## B2 N1 P1 (space group P3m1)
r2SCAN results
computed smallest direct gap: 1.080 eV

## Sr2PbO4-type Cd₂SnO₄ (010) surface, film thickness 5.0 Å
PBEsol results
computed smallest direct gap: 0.946 eV

## Cl2 Zn1 (space group R3̄m), 2D sheet, number of layers: 4
RPBE+D3+U results
computed smallest direct gap: 5.005 eV

## Bi1 Sb1 (112̄0) surface (space group R3m), film thickness 13.3 Å
rSCAN results
computed smallest direct gap: 0.424 eV

## B1 Ga1 P2 (112̄0) surface (space group P3m1), film thickness 7.0 Å
PBE+D3(BJ) results
computed smallest direct gap: 1.161 eV

## Cd1 O2 Zn1 (space group P3m1)
HSE03 results
computed smallest direct gap: 1.280 eV

## As2 B1 In1 (112̄0) surface (space group R3m), film thickness 7.6 Å
PBEsol results
computed smallest direct gap: 0.636 eV

## S1 Se3 Sn1 Zr1 (space group Cm), 2D sheet, number of layers: 2
r2SCAN+rVV10 results
computed smallest direct gap: 1.163 eV

## wurtzite ZnTe (101̄0) surface, film thickness 15.1 Å
PBE0@PBE results
computed smallest direct gap: 2.981 eV
measured: ZnTe (P63mc): band gap 2.3 eV (nanostructure, micro-photoluminescence of single nanowires at room temperature)

## In2Ga3Sb5 (space group Imm2), (100) surface, 4.4 Å film
WC results
computed smallest direct gap: 1.245 eV
measured: bulk Ga0.6In0.4Sb (alloy, F-43m): band gap 0.4 eV (polycrystal, 300 K, electrical and optical)

## Ba3 Ga1 N3, thin film exposing the (0001) face, ~8 Å thick, indexed on the ordered crystal's axes, outermost Ga replaced by In
PBEsol results
computed smallest direct gap: 0.800 eV

## gamma-InSe (space group R3m)
HSE06 results
computed smallest direct gap: 1.016 eV
measured: smallest direct gap 1.35 eV (rhombohedral)

## S1 Se1 Zn2 (space group R3m)
HSE06@PBE results
computed smallest direct gap: 2.599 eV

## Cu3In2AlO6 (space group C2/m), (010) surface, 14.4 Å film
LDA results
computed smallest direct gap: 0.221 eV

## Al1 N1 (space group Fm3̄m)
PBE0@PBE results
computed smallest direct gap: 7.771 eV
measured: Al1 N1 (F-43m): smallest direct gap 5.93 eV (film, spectroscopic ellipsometry)

## Mg1 S1 (101̄0) surface (space group P6₃mc), film thickness 6.9 Å
RPBE results
computed smallest direct gap: 3.355 eV

## Hf1 O4 Ti1 (100) surface (space group C2/m), film thickness 10.1 Å
RPBE results
computed smallest direct gap: 2.578 eV

## Hf2 S3 Se1 (space group Cm), 2D sheet, 1 monolayer
r2SCAN+rVV10 results
computed smallest direct gap: 1.223 eV

## wurtzite InN (space group P63mc), (10-10) surface, 15.3 Å film
r2SCAN results
computed smallest direct gap: 0.286 eV
measured: bulk InN (P63mc): band gap 0.7 eV (approximate)

## AlBN2, (11-20) film, about 9 Å thick ({110} on the underlying cubic axes), with Sb for the outermost N
HSE06@PBE results
computed smallest direct gap: 2.036 eV

## O4 Si1 Sn1 (100) surface (space group P4̄2₁m), film thickness 9.1 Å
PBE results
computed smallest direct gap: 1.908 eV

## Al2 P1 Sb1 (010) surface (space group Cm), film thickness 4.1 Å
HSE06@PBE results
computed smallest direct gap: 2.529 eV

## Na2S (space group Pnma), (001) surface, 12.5 Å film
HSE06@PBE results
computed smallest direct gap: 2.880 eV

## Sn1 Te2 Zn1 (space group R3m), 2D sheet, 1 monolayer
PBE0@PBE results
computed smallest direct gap: 2.549 eV